Computed values

r²SCAN run on orthorhombic LuLaO₃ (remark: without LO-TO splitting) finished: ω_max(Γ) = 623 1/cm
r2SCAN+rVV10 run on HfLa₂Se₅ [Pnma] (remark: without LO-TO splitting) finished: ω_max(Γ) = 211 1/cm
r2SCAN+D4 run on AuAgCl₄ [C2/c] (remark: without LO-TO splitting) finished: ω_max(Γ) = 348 1/cm
r²SCAN run on wolframite-type WMgO₄ [P2/c] (remark: without LO-TO splitting) finished: ω_max(Γ) = 921 1/cm [measured: highest zone-centre phonon = 916.8 cm⁻¹ (wolframite, single crystal, Raman scattering)]
r²SCAN run on VLa₃O₆ [Cmc2₁] (remark: without LO-TO splitting) finished: ω_max(Γ) = 630 1/cm
r2SCANh run on tetragonal zircon VBiO₄ [I4₁/amd] (remark: without LO-TO splitting) finished: ω_max(Γ) = 897 1/cm [measured: highest zone-centre phonon = 858 cm⁻¹ (Raman)]
r²SCAN run on La₂Sr₂O₅ [Cmce] (remark: without LO-TO splitting) finished: ω_max(Γ) = 516 1/cm
r2SCAN+rVV10 run on MgHg2Se2S [Cmc21] (remark: without LO-TO splitting) finished: ω_max(Γ) = 362 1/cm
r²SCAN run on La₄B₆O₁₅ [C2/c] (remark: without LO-TO splitting) finished: ω_max(Γ) = 1155 1/cm
HSE06 run on Pb3V2O8 [P21/c] (remark: without LO-TO splitting) finished: ω_max(Γ) = 889 1/cm
r²SCAN run on beta-AlCaNaF₆ (remark: without LO-TO splitting) finished: ω_max(Γ) = 635 1/cm
HSE06 run on epsilon-V₄Ag₂O₁₁ [C2/m] (remark: without LO-TO splitting) finished: ω_max(Γ) = 1066 1/cm